{"compound": "FeCo2", "space_group": "P-6m2", "system": "at 12 GPa", "method": "GGA-PBEsol", "remark": "doubtful", "lattice parameter a [Å]": 2.409, "cell parameter along the c axis [Å]": 11.54, "theoretical density [g/cc]": 9.951, "average nearest-neighbor distance [Å]": 2.366, "shortest Co–X distance (X in the first shell) [Å]": 2.354, "longest Co–X distance (X = first-shell neighbor) [Å]": 2.409}
{"compound": "ordered Si0.5Sn0.5", "space_group": "Pmma", "system": "-2.4% biaxial strain in the (001) plane, other dimensions held", "method": "LDA", "calculated energy band gap [eV]": 0.00}
{"compound": "ordered In0.5Ga0.5S", "space_group": "P-6m2", "system": "at 1 GPa", "method": "PET-MAD-S 1.6+D3(BJ) (machine-learned potential)", "volume [Å³ per atom]": 23.2}
{"compound": "L12 Pt3Fe", "method": "GGA-PBEsol", "remark": "not the ground state", "lattice parameter a [Å]": 3.855, "theoretical density [g/cc]": 18.58, "average nearest-neighbor distance [Å]": 2.726, "experimental value": "a = 3.866 Å (X-ray powder diffraction), density 18.42 g/cm³ (isoferroplatinum, calculated from X-ray cell)"}
{"compound": "ordered AlP0.6As0.4", "space_group": "I-4m2", "system": "-1.5% biaxial strain in the (110) plane", "method": "r²SCAN", "remark": "without LO-TO splitting", "highest phonon wavenumber at q = 0 (without LO–TO splitting) [cm^-1]": 467}
{"compound": "GeBiInTe4", "space_group": "I-4m2", "method": "GGA-PBEsol", "theoretical density [g/cc]": 6.954, "average nearest-neighbor distance [Å]": 2.973, "lattice parameter a [Å]": 6.065, "cell parameter along the c axis [Å]": 11.78, "average distance from the In site to its 6 nearest neighbors [Å]": 3.017}
{"compound": "AuInCr4Se8", "space_group": "F-43m", "method": "LDA", "remark": "doubtful: it includes the strain energy of another functional's geometry", "heat of formation [eV atom⁻¹]": -0.33}
{"compound": "anatase HfO2", "system": "+0.5% biaxial strain in the (001) plane", "method": "LDA", "remark": "doubtful", "directionally averaged hole effective mass (harmonic mean) [m0]": 1.046}